Simulation summary

At the PBE+D3(BJ) level, VSn2S3Se3 (space group P3m1) (-2% biaxial strain in the (0001) plane) shows a cell volume per atom of 21.5 Å³/atom.
At the rSCAN level, PbGe₃ (space group P3m1) shows a lowest zone-center optical phonon frequency (negative if imaginary) of 34.78 cm^-1.
According to GGA-PBE, Pr₂Mn₆Fe₁₁B₃ (space group R3̄m) has a cell volume per atom of 12.7 Å³/atom.
According to HSE06@PBE, Ag₂PdP₂O₇ (space group C2/c) (-2% biaxial strain in the (010) plane) has a theoretical min. direct gap of 3.189 eV.
At the LDA level, Y₂NF₂Br (space group P6̄m2) (at 3 GPa) shows an a of 3.861 Å, a lattice parameter c of 15.18 Å, a crystallographic density Dx of 5.250 g/cm^3, an average nearest-neighbour interatomic distance of 2.331 Å, a shortest Y–X distance (X in the first shell) of 2.229 Å and a longest Y–neighbour distance in the first coordination sphere of 2.285 Å.
At the LDA level, δ-HfN (-3% uniaxial strain along [001]) shows a density of states N(E) averaged over approximately EF ± 0.2 eV of 0.295 states/eV per atom and an average electron speed at the Fermi level of 10.97 10⁵ m/s.
According to B3LYP, Ge4SSeTe2 (space group Pm) has a theoretical VBM–CBM gap of 1.23 eV.
According to GGA-PBEsol, Pt₂InSb (space group Pmn2₁) has a density of states N(E) averaged over approximately EF ± 0.2 eV of 0.285 states/eV per atom.
Experiment gives unstrained CdF2 (Fm-3m) a band gap of 8.0 eV (approximate). At the GW (G0W0@PBE) level, fluorite CdF2 (space group Fm-3m) (-3.6% biaxial strain in the (001) plane) shows a theoretical VBM–CBM gap of 5.66 eV.
According to PET-OMat-S (machine-learned potential), Cd₂WGeO₆ (space group R3) has a cell volume per atom of 14.2 Å³/atom.
According to GGA-PBEsol, MnFe₂Ni₉ (space group Cmmm) has a density of states N(E) averaged over approximately EF ± 0.4 eV of 0.828 states/eV per atom, a spin polarization near the Fermi level of -34.15 % and a largest atomic spin magnetic moment of 3.227 Bohr magnetons.
According to PET-OMat-S (machine-learned potential), IrNiGeSi (space group Pmc2₁) (+1.2% uniaxial strain along [001]) has a cell volume per atom of 14.1 Å³/atom.
According to PBE+D4, Na3As-type Rb₃As (space group P6₃/mmc) (-2% biaxial strain in the (0001) plane) has an E_strained − E_unstrained of 2.958 meV/atom and a mean in-plane normal stress in the tension-positive convention of -0.578 GPa.
At the LAK level, Mg₂Co₃Pd₃C₂ (space group P4̄m2) (remark: doubtful: it includes the strain energy of another functional's geometry) shows a ΔEf of 0.22 eV atom⁻¹.
According to GGA-PBEsol, Co6Pd (space group C2/m) (-2% biaxial strain in the (100) plane) has a longest Pd–neighbour distance in the first coordination sphere of 2.529 Å and a strain along the (100) plane normal of 2.221 %.
Experimentally, unstrained BeTe (zincblende, F-43m) has a band gap of 2.7 eV. According to PBE+SOC, wurtzite BeTe (space group P63mc) (-0.75% uniaxial strain along [11-20]) has a theoretical VBM–CBM gap of 2.47 eV.
At the LDA level, GeSi₂O₆ (space group C2) shows a CBM effective mass of 0.53 mₑ.
According to PET-OMAD-S (machine-learned potential), an isolated sheet of InS (-0.75% uniaxial strain in its plane, at right angles to a shortest lattice vector) (remark: without LO-TO splitting) has a maximum zone-center phonon frequency (no LO-TO splitting) of 290 cm^-1.
At the MACE-MPA-0 (machine-learned potential) level, CuMgO₂ (space group P6̄m2) shows a lowest zone-center optical phonon frequency (negative if imaginary) of 172.1 cm^-1.
According to PET-OMAD-S (machine-learned potential), Zr₃Si₃P₈ (space group P6̄) has a lowest zone-center optical phonon frequency (negative if imaginary) of -144.9 cm^-1.
According to MACE-MPA-0 (machine-learned potential), Hg5Se4Te (space group I-4m2) (+2% uniaxial strain along [001]) (remark: without LO-TO splitting) has a maximum zone-center phonon frequency (no LO-TO splitting) of 154 cm^-1.
At the LDA level, Co₅Pt₂Cu (space group P3m1) (+1.5% biaxial strain in the (0001) plane, other dimensions held) shows a magnetic moment per atom of 1.09 μ_B/atom.
As measured, Ni (Fm-3m) has a bulk modulus of 188 GPa (fcc, 0 K). At the r²SCAN level, fcc Ni shows a bulk modulus B of 219 GPa.
At the HSEsol level, an isolated sheet of NiIBr (remark: doubtful) shows an electron affinity of 3.76 eV.
When Al0.5In0.5N (alloy, wurtzite, P63mc) is measured, the optical gap is 2.56 eV (film, sputtered on sapphire, degenerate n-type 10^20-10^21 cm-3, Burstein-Moss shifted). According to GGA-PBE, InAlN2 (space group P3m1) (+1% biaxial strain in the (0001) plane) has a theoretical VBM–CBM gap of 0.93 eV.
At the LDA level, CdCuPb₂O₄ (space group I4mm) shows a theoretical VBM–CBM gap of 0.00 eV.
According to HSEsol, YLuAl₂O₆ (space group P3̄m1) has a theoretical min. direct gap of 5.594 eV.
According to LDA, Cu3Zn2Al5 (space group Cm) (+2.4% uniaxial strain along [001]) has a cell volume per atom of 14.1 Å³/atom.
According to HSE03, Cr₃CuN (space group P4̄m2) (on the lattice of Cr3AgN) has a magnetic moment per atom of 0.00 μ_B/atom.
At the GGA-PBEsol level, Co₂NiCu₂ (space group Imm2) shows a cell volume per atom of 10.8 Å³/atom.
According to PET-OMAD-S+D3(BJ) (machine-learned potential), MoSSe (space group P3̄m1) has a cell volume per atom of 17.4 Å³/atom.
At the LAK level, LiHg₆Cd (space group P4/mmm) shows a theoretical VBM–CBM gap of 0.00 eV.